Computed values

DFT-r2SCAN run on Mg3ZnSe4 (Pm-3m) (remark: without LO-TO splitting) finished: top optical phonon = 230 cm⁻¹
GFN1-xTB (tight binding) run on Ge7Si (P3m1), -1.5% uniaxial strain along [11-20] (remark: without LO-TO splitting) finished: top optical phonon = 322 cm⁻¹
MACE-MPA-0 (machine-learned potential) run on Pb2HfSnO6 (No. 25) (remark: without LO-TO splitting) finished: top optical phonon = 678 cm⁻¹
vdW-DF-C09 run on Ca3AsSb (No. 221), uniaxially strained by +2.4% along [110] (remark: without LO-TO splitting) finished: top optical phonon = 320 cm⁻¹
r2SCAN+rVV10 run on Sb2Se2Te (No. 166) (remark: without LO-TO splitting) finished: top optical phonon = 196 cm⁻¹
DFT-r2SCAN run on RhPb (No. 194) (remark: without LO-TO splitting) finished: top optical phonon = 179 cm⁻¹
DFT-PBEsol run on HfSnGe2O8 (No. 35) (remark: without LO-TO splitting) finished: top optical phonon = 804 cm⁻¹
PBE+D2 run on zinc silicon nitride (No. 156), at a pressure of 9 GPa (remark: without LO-TO splitting) finished: top optical phonon = 1044 cm⁻¹
MACE-MPA-0 (machine-learned potential) run on Au4Ag2Pd3Sb3 (No. 156) (remark: without LO-TO splitting) finished: top optical phonon = 204 cm⁻¹
MACE-MPA-0 (machine-learned potential) run on ScInAlN3 (No. 156) (remark: without LO-TO splitting) finished: top optical phonon = 615 cm⁻¹
PBE+D3(BJ) run on AuScCl4 (No. 12), at a pressure of 3 GPa (remark: without LO-TO splitting) finished: top optical phonon = 322 cm⁻¹
DFT-r2SCAN run on WSiC2 (No. 156) (remark: without LO-TO splitting) finished: top optical phonon = 778 cm⁻¹
DFT-PBEsol run on SnBi2Te4, 2D sheet (remark: without LO-TO splitting) finished: top optical phonon = 144 cm⁻¹
r2SCAN+D3(BJ) run on Sb2O3 (Fd-3m) (remark: without LO-TO splitting) finished: top optical phonon = 730 cm⁻¹ [measured: Sb2O3 (Pccn): highest zone-centre phonon 683.3 cm⁻¹ (powder, Raman)]
MACE-MPA-0 (machine-learned potential) run on MnP-type iridium monosilicide (remark: without LO-TO splitting) finished: top optical phonon = 442 cm⁻¹
DFT-PBEsol run on wurtzite InAs (P63mc) (remark: without LO-TO splitting) finished: top optical phonon = 210 cm⁻¹ [measured: InAs (P63mc): highest zone-centre phonon 217.2 cm⁻¹ (nanostructure, 78 K, Raman scattering)]
PET-OMat-S (machine-learned potential) run on BaNiSTe (No. 25) (remark: without LO-TO splitting) finished: top optical phonon = 296 cm⁻¹
r2SCAN+rVV10 run on BAs (P3m1) (remark: without LO-TO splitting) finished: top optical phonon = 850 cm⁻¹ [measured: BAs (zinc blende, F-43m): highest zone-centre phonon 698 cm⁻¹ (single crystal, 294 K, Raman spectroscopy)]
PBE+D3(BJ) run on Se (Pmma), +1.5% biaxial strain in the (001) plane (remark: doubtful: it relaxed to a cell whose proportions differ from the given one's by over 8%; without LO-TO splitting) finished: top optical phonon = 173 cm⁻¹ [measured: unstrained Se (trigonal, P3121): highest zone-centre phonon 233 cm⁻¹ (vibrational spectroscopy)]
DFT-PBE run on 4H-carborundum, biaxially strained by +1.5% in the (0001) plane, cell otherwise fixed (remark: without LO-TO splitting) finished: top optical phonon = 876 cm⁻¹ [measured: unstrained SiC (3-layer polytype, F-43m): highest zone-centre phonon 795 cm⁻¹ (Raman)]
GFN1-xTB (tight binding) run on Al2AsP (No. 156), (10-10) in-plane biaxial strain of +1.5% (remark: without LO-TO splitting) finished: top optical phonon = 375 cm⁻¹
DFT (LDA) run on scandium monotelluride (No. 225) (remark: without LO-TO splitting) finished: top optical phonon = 218 cm⁻¹
DFT-PBEsol run on wurtzite AlN (P63mc), -0.75% uniaxial strain along [11-20] (remark: without LO-TO splitting) finished: top optical phonon = 717 cm⁻¹ [measured: AlN (F-43m): highest zone-centre phonon 646 cm⁻¹ (film, infrared spectroscopic ellipsometry)]
DFT-PBEsol run on NaAsSeTe (No. 160) (remark: without LO-TO splitting) finished: top optical phonon = 210 cm⁻¹
SevenNet-l3i5 (machine-learned potential) run on CuInF4 (Cmmm) (remark: without LO-TO splitting) finished: top optical phonon = 366 cm⁻¹
MACE-MPA-0 (machine-learned potential) run on Ti3Co2Ni2Si5 (No. 25) (remark: without LO-TO splitting) finished: top optical phonon = 332 cm⁻¹
GFN1-xTB (tight binding) run on ZB indium monophosphide, (001) in-plane biaxial strain of -2% (remark: without LO-TO splitting) finished: top optical phonon = 344 cm⁻¹ [measured: unstrained InP (zinc blende (B3), F-43m): highest zone-centre phonon 306.9 cm⁻¹ (confocal micro-Raman)]
PET-OMat-S (machine-learned potential) run on CoSn2 (I4/mcm), +3% biaxial strain in the (001) plane (remark: without LO-TO splitting) finished: top optical phonon = 205 cm⁻¹
r2SCAN+rVV10 run on cubic tantalum(IV) carbide (remark: without LO-TO splitting) finished: top optical phonon = 541 cm⁻¹
DFT-PBE run on CaCdZnS3 (No. 156), (0001) in-plane biaxial strain of -1% (remark: without LO-TO splitting) finished: top optical phonon = 332 cm⁻¹
GFN1-xTB (tight binding) run on GeSi11 (No. 25) (remark: without LO-TO splitting) finished: top optical phonon = 441 cm⁻¹
DFT (LDA) run on magnesium aluminium hydride, 2D sheet (remark: without LO-TO splitting) finished: top optical phonon = 2058 cm⁻¹